DFT results

Crystal	Symmetry	Case	Theory	Remark	Result	measured
HgPbCs2Cl6	Fm-3m	ε_[111] = -3.6%, uniaxial	DFT (LDA)	-	hole effective mass mh* harmonically averaged over directions 0.472 m0	-
FeSr2O3Cl	P4/nmm	-	r²SCAN+D3(BJ)	-	density of states within about 0.4 eV of the Fermi energy 0.114 states/eV per atom; spin polarisation near the Fermi level -50.76 %; maximum spin magnetic moment on a single atom 3.998 μB	ordered moment 3.929 μB (for Fe, 4 K, neutron powder diffraction)
Pd7Mn	R-3m	-	OFR2	-	density of states within about 0.4 eV of the Fermi energy 1.218 states/eV per atom; maximum spin magnetic moment on a single atom 4.062 μB	-
Pb2Fe5Ge	I4/mmm	-	DFT-PBEsol	-	net magnetization 1.24 μB/atom	-
Ti2TaNbCu2Al10	I4/mmm	-	GAM	-	density of states within about 0.4 eV of the Fermi energy 0.671 states/eV per atom	-
Mo2WV2	R-3m	-	DFT-PBEsol	-	density of states within about 0.2 eV of the Fermi energy 0.576 states/eV per atom; Hill-averaged shear modulus GH 101.4 GPa; VRH Young's modulus 268.8 GPa; elastic tensor component C11 384.8 GPa; elastic tensor component C12 181.4 GPa; elastic tensor component C13 204.5 GPa	-
Ru6Nb2Ta3Ti	P4mm	-	DFT-PBEsol	without LO-TO splitting	highest optical phonon frequency at Γ 284 cm^-1	-
ZnTiSc2N	P4/mmm	ε_[001] = -4.5%, uniaxial	r²SCAN+rVV10	-	density of states within about 0.2 eV of the Fermi energy 0.571 states/eV per atom	-
LaMnIn5	P4/mmm	+0.5% biaxial strain in the (100) plane	DFT-PBEsol	-	density of states within about 0.2 eV of the Fermi energy 0.629 states/eV per atom; spin polarisation near the Fermi level -28.97 %; maximum spin magnetic moment on a single atom 2.859 μB; E(ε) − E(0) 0.288 meV atom⁻¹; mean in-plane normal stress in the tension-positive convention 0.655 GPa	-
NiAs-type MgTe	P6_3/mmc	+3% (0001) biaxial strain	TPSS	-	computed min. direct gap 1.538 eV	unstrained MgTe (zincblende, F-43m): band gap 3.4 eV (direct, low temperature)
AuLiRb2H6	I4/mmm	-	hybrid DFT (HSE06)	-	computed Eg 3.62 eV	-
HgZnSSe	P3m1	-1.5% (10-10) biaxial strain	hybrid DFT (HSE06)	-	cell volume per atom 24.2 Å³ per atom	-
Al3InAs3P	Amm2	under +4.5% shear between [100] and [001]	WC	-	lowest photon energy hν with α ≥ 10 μm⁻¹ 2.297 eV; reflectivity R(λ = 589 nm) 35.65 %; refractive index at a wavelength of 589 nm 3.938; imaginary refractive index (589 nm) 0.309; refractive index at a wavelength of 193 nm 1.109; imaginary refractive index (193 nm) 2.549	-
TaYMg2O6	R3	-	DFT (r2SCAN)	-	computed Eg 4.96 eV	-
C10H10Cl2HgN6O2	P-1	-	PET-OMAD-S+D3(BJ) (machine-learned potential)	-	lowest Γ-point phonon frequency excluding acoustic modes (imaginary reported as negative) 17.78 cm^-1	-
MoO3	Cmcm	-	r²SCAN+rVV10	-	first-shell Mo bond distance (max.) 1.669 Å	-